First-principles data

Task: estimate the r2SCAN+U+rVV10 result for rubidium tetrachloromanganate(II) (Rb₂MnCl₄) in I4/mmm.
Answer: shear modulus G 11 GPa and elastic modulus 28 GPa

Q: What does DFT-r2SCAN give for TiPtEuTe₅ in Cmmm (remark: the magnetic order is undecided)?
A: The site magnetic moment (max.) is 6.80 Bohr magnetons, the net magnetization is 0.00 T, the magnitude of the spin polarization at the Fermi level is 0.00 % and the magnetic energy difference ΔE = E_other − EFM (lowest-energy other order) is -3 meV per magnetic atom.

Q: What does r2SCAN+DMFT at 600 K with a fixed double counting give for Ni₈La in R3̄m (double counting: fixed, bands: r2scan, kelvin: 600)?
A: The spectral weight on magnetic ions normalised to the total at the poorer edge of the DMFT energy gap, assigned 0 if there is no gap or a broad band sets it is 0.00 %.

Experiment gives ScF3 (Pm-3m) a volume of 16.15 Å³/atom (300 K, diffraction).
Task: estimate the r2SCAN+U+rVV10 result for scandium fluoride (ScF₃) in R3̄c.
Answer: average volume per atom 14.2 Å3/atom

Task: estimate the DFT-r2SCAN result for InYN₂ in P3m1.
Answer: site magnetic moment (max.) 0.26 Bohr magnetons, net magnetization 0.01 T, magnitude of the spin polarization at the Fermi level 63 % and magnetic energy difference ΔE = E_other − EFM (lowest-energy other order) 6 meV per magnetic atom

Task: estimate the r2SCAN+rVV10 result for SnAlCo₂Fe₂NbZr in P4̄m2.
Answer: site magnetic moment (max.) 1.69 Bohr magnetons, net magnetization 0.00 T, magnitude of the spin polarization at the Fermi level 0.00 % and magnetic energy difference ΔE = E_other − EFM (lowest-energy other order) -112 meV per magnetic atom

Q: What does r2SCAN+U give for CrZnF₄ in P2₁/c?
A: The ΔEf is -2.63 eV/atom.

Q: What does DFT-r2SCAN give for Bi₄SnCa₄ in P2₁2₁2₁?
A: The crystal density is 6.28 g/cm³, the formation energy ΔEcp relative to the most competing phases is 30 meV/atom and the cohesive energy per atom is 3.11 eV/atom.

Experiment gives MnNi (Pm-3m) a volume of 13.23 Å³/atom (diffraction).
Task: estimate the DFT-r2SCAN result for B2 MnNi in Pm-3m.
Answer: average volume per atom 12.4 Å3/atom

Task: estimate the r2SCAN+rVV10 result for Mg₂P₂O₆·10H₂O in P1̄.
Answer: crystal density 1.82 g/cm³, formation energy ΔEcp relative to the most competing phases 39 meV/atom and cohesive energy per atom 4.05 eV/atom

In the lab, Sc2O3 (Ia-3) shows a volume of 11.96 Å³/atom (diffraction).
Task: estimate the DFT-r2SCAN result for Sc2O3 in Pbcn (no spin).
Answer: average volume per atom 11.3 Å3/atom

Q: What does DFT-r2SCAN give for Ni₂Ta₄ZnCu₉S₁₆ in I4̄2m?
A: The average volume per atom is 20.5 Å3/atom.

Q: What does PET-MAD, harmonic, on a structure that the potential relaxed and DFT didn't give for germanium carbide (GeC) in P2₁/m?
A: The MLIP-predicted lowest ω_opt(Γ) (< 0 if imaginary) is 6 cm^-1, the ω_max(Γ) (MLIP, no LO-TO splitting) is 1643 cm^-1, the minimum phonon frequency over cell-doubling q-points with a machine-learned interatomic potential (negative values denote imaginary frequencies) is 1 cm^-1, the most negative phonon frequency (MLIP, 0 if no imaginary modes) is 0 cm^-1, the MLIP maximum phonon frequency is 1643 cm^-1 and the mean phonon frequency ⟨ω⟩ (MLIP) is 547 cm^-1.

Task: estimate the DFT-PBEsol result for Ga₂CuCo₃Ti₂ in Pn3̄m.
Answer: bulk modulus B 191 GPa

Task: estimate the r2SCAN+U result for MoCeO₃ in Pnma.
Answer: shear modulus G 69 GPa and elastic modulus 184 GPa

Q: What does r2SCAN+U give for Y2Mn2O5 in I4/mmm?
A: The total magnetic moment per atom is 0.00 Bohr magnetons per atom.

Q: What does diffusion Monte Carlo on cohesion (with LDA's fixed nodes) give for lithium carbide (Li₂C₂) in Immm?
A: The DMC atomization energy per atom is 4.72 eV/atom.

Task: estimate the r2SCAN+U result for nickel tungstate (NiWO₄) in I4₁md.
Answer: crystal density 7.82 g/cm³ and formation energy ΔEcp relative to the most competing phases 64 meV/atom

Q: What does r2SCAN+rVV10 give for Bi₄Pd₃Rh₂ in P6₃/mmc?
A: The ΔEf is -0.20 eV/atom.

Q: What does DFT-r2SCAN give for TlCu3Ti2Se5 in Cmcm?
A: The ΔEf is -0.72 eV/atom.

Q: What does r2SCAN+rVV10 give for Cu₄SO₄Te in P1?
A: The average volume per atom is 13.4 Å3/atom.

Task: estimate the DFT-r2SCAN result for ZnBe2N2 in R3m.
Answer: ΔEf -0.77 eV/atom

Task: estimate the r2SCAN+rVV10 result for Bi₂SiS₅ in P1̄.
Answer: calculated Eg 1.04 eV

In the lab, CoLa2O4 (Cmce) shows a volume of 13.50 Å³/atom (diffraction).
Q: What does r2SCAN+U give for orthorhombic CoLa₂O₄?
A: The average volume per atom is 13.9 Å3/atom.

Task: estimate the r2SCAN+U+rVV10 result for VSn₃O₅ in P2₁/c.
Answer: average volume per atom 15.6 Å3/atom

Task: estimate the DFT-r2SCAN result for GaZnYO₄ in P2/m.
Answer: crystal density 5.57 g/cm³, formation energy ΔEcp relative to the most competing phases 48 meV/atom and cohesive energy per atom 5.41 eV/atom

Task: estimate the DFT-r2SCAN result for La₂SiO₄ in Pc.
Answer: ΔEf -3.33 eV/atom

Q: What does DFT-r2SCAN give for Li₄TeO₅ in I4/m?
A: The ΔEf is -1.89 eV/atom.

Task: estimate the r2SCAN+U result for manganese tetraborate (MnB₄O₇) in Cmcm.
Answer: bulk modulus B 222 GPa

Task: estimate the r2SCAN+U result for Fe₄MgO₅ in C2/m.
Answer: total magnetic moment per atom 0.00 Bohr magnetons per atom

Q: What does r2SCAN+U give for V₂LaBaO₆ in P4/nmm?
A: The crystal density is 6.47 g/cm³ and the formation energy ΔEcp relative to the most competing phases is 5 meV/atom.

Q: What does DFT-r2SCAN give for AlGaScFeN₄ in Cm?
A: The ΔEf is -1.13 eV/atom.